Rb₂PdF₃Br (space group Amm2) / hybrid DFT (HSE06) / formation energy: -2.1 eV atom⁻¹
CsHF₂ (space group R-3m) / hybrid DFT (HSE06) / computed VBM–CBM gap: 8.1 eV
Hf₄PtPd (space group P4/mmm), uniaxial [001] strain of -1.2% / DFT (PBEsol) / average volume per atom: 19 Å³/atom
B1 CdO, -2.4% [001] uniaxial strain, lateral dimensions fixed / DFT (r2SCAN) (remark: without LO-TO splitting) / maximum zone-center phonon frequency (no LO-TO splitting): 331 cm⁻¹ [experiment: unstrained CdO (rocksalt, Fm-3m): highest zone-centre phonon 262 cm⁻¹ (infrared measurements)]
LaCaNiCu (space group Amm2) / hybrid DFT (HSE06) (remark: doubtful) / average electron speed at the Fermi level: 4.401 10⁵ m/s
Hf8Rh2AgAu (space group I4/mmm), -1% biaxial strain in the (110) plane / DFT (r2SCAN) / DOS within ~0.4 eV of EF: 0.561 states/eV per atom / strain energy: 2.777 meV/atom / mean in-plane stress σ∥ (positive = tensile): -2.231 GPa
FeRh₂In (space group P4/mmm), uniaxial [100] strain of -4.5% / N12 / DOS within ~0.2 eV of EF: 0.783 states/eV per atom / average electron speed at the Fermi level: 2.580 10⁵ m/s / spin polarisation in the vicinity of the Fermi level: -68.22 % / largest local spin magnetic moment μ_spin: 3.006 μ_B / strain energy: 5.751 meV/atom / uniaxial stress (tension positive): -3.376 GPa
Li₂Be₂PBi (space group P4mm) / AK13 / direction-averaged hole mass mh (harmonic mean): 0.289 m_e